Computed values

r2SCAN meta-GGA gives Li at the Au position in Zn5AuSr2 (space group P21/m) (1/4 substitution) an electronic density of states near the Fermi level (within about 0.4 eV) of 0.502 states/eV per atom. HSE06 hybrid DFT predicts that Nb at the Sb position in Sb2Se2Te (space group R-3m) (1/14 substitution) has a calculated HOMO-LUMO energy gap ΔE_HL of 0.608 eV, a net spin magnetic moment per cell of 2 μB and a largest on-site spin moment of 1.314 μB. optB88-vdW predicts that WTaO4 (space group Cm) has an electronic density of states near the Fermi level (within about 0.2 eV) of 0.346 states/eV per atom. DFT (PBEsol) predicts that a RhNaRb2Cl6(10-10) slab (space group P-3m1) (6.0 Å thin film) has a calculated E_g of 1.76 eV. r2SCAN meta-GGA predicts that a LuLi2KSb2(11-20) slab (space group P-3m1) (6.9 Å thin film) has a VBM depth below vacuum of 3.75 eV. HISS gives a (11-20) film of IrRhZn4Si2 (about 8 Å thick, with Co for the outermost Ir) an E_vac − E_F of 4.99 eV. DFT (PBEsol) predicts that a (001)-oriented film of Sc3GeS2 (~11 Å thick ({110} of the parent cubic lattice), outermost Sc replaced by Ga) has an E_vac − E_F of 4.96 eV. r2SCAN meta-GGA gives Pd substituting for Cu in Cu2B2S3Se (space group C2) (1 in 8) a net spin magnetic moment per cell of 1 μB and a largest on-site spin moment of 0.417 μB. HSEsol predicts that Au at the Sb position in tetradymite-type Sb2SeTe2 (space group R-3m) (1/14 substitution) has a calculated largest energy gap near the Fermi level of 0.396 eV. In experiments on undoped Sb2SeTe2 (R-3m), the band gap is 0.34 eV (296 K, optical transmission). PET-MAD-S 1.6 (machine-learned potential) gives Sr3Zn3Ga (space group P-1) (remark: without LO-TO splitting) a highest optical phonon frequency at Γ of 176 1/cm. r2SCANh predicts that MgSc2SnO6 (space group R3) has a calculated largest energy gap near the Fermi level of 5.510 eV and a calculated HOMO-LUMO energy gap ΔE_HL of 5.510 eV. r2SCAN meta-GGA predicts that Mn at the Fe position in eldfellite (FeNaS2O8) (1/4 substitution) (remark: not the ground state) has an energy of substitution of -0.88 eV. DFT (PBEsol) gives Se substituting for Ti in Ba2TiO4 (space group P21/c) (1 in 4) an energy of substitution of 7.44 eV. DFT (PBEsol) predicts that LiMgPdSn-type SnCoFeTi has an a of 5.985 Å. Experimentally, it has a = 6.069 Å (polycrystal, 295 K, powder XRD). N12 predicts that CdPb3S2Se2 (space group R-3m) (remark: doubtful) has an electron effective mass of 0.25 m_e. HISS gives the (110) surface of Ti5Rh4Pd (space group P4/mmm) (8.2 Å film) (remark: doubtful: it includes the strain energy of another functional's geometry) a specific surface energy of 1.94 J m⁻². DFT-LDA predicts that thallium(I) hexafluoroantimonate (space group C2/m) (remark: doubtful) has an electron effective mass of 0.99 m_e. DFT (PBEsol) predicts that a Ce2LiO3H(100) slab (space group Immm) (3.4 Å thin film) has a film thickness t from the outermost nuclear positions of 2.947 Å and a shortest interatomic contact of 1.900 Å. r2SCAN meta-GGA predicts that a neutral B vacancy in HfRh3B (space group Pm-3m) (35-atom cell, from the pure elements) has a defect formation enthalpy ΔH_f of -0.04 eV. SG4 gives I at the Te position in Cu3MoTe4 (space group P-43m) (1/16 substitution) an energy of substitution of 0.61 eV. PBEsol+DMFT gives RhTeCl (space group C2/m) a largest lasting magnetic moment of any d shell in the paramagnetic regime of 0.020 μB and a largest instantaneous d-shell moment m_inst of 1.150 μB. SevenNet-0 (machine-learned potential) predicts that a neutral In-on-Sb antisite defect (site 1 of 2) in GaIn4As2Sb3 (space group I-4m2) (30-atom supercell, elemental reference states) has a defect formation enthalpy ΔH_f of 0.75 eV. HSE06 hybrid DFT predicts that Ti substituting for Bi in Na2TaBiO6 (space group R3) (1 in 4) has a calculated largest energy gap near the Fermi level of 2.110 eV and a calculated HOMO-LUMO energy gap ΔE_HL of 0.000 eV. r2SCAN+D3(BJ)-ATM+SOC gives Ga3In2AlAs2Sb4 (space group C222) a calculated E_g of 0.00 eV.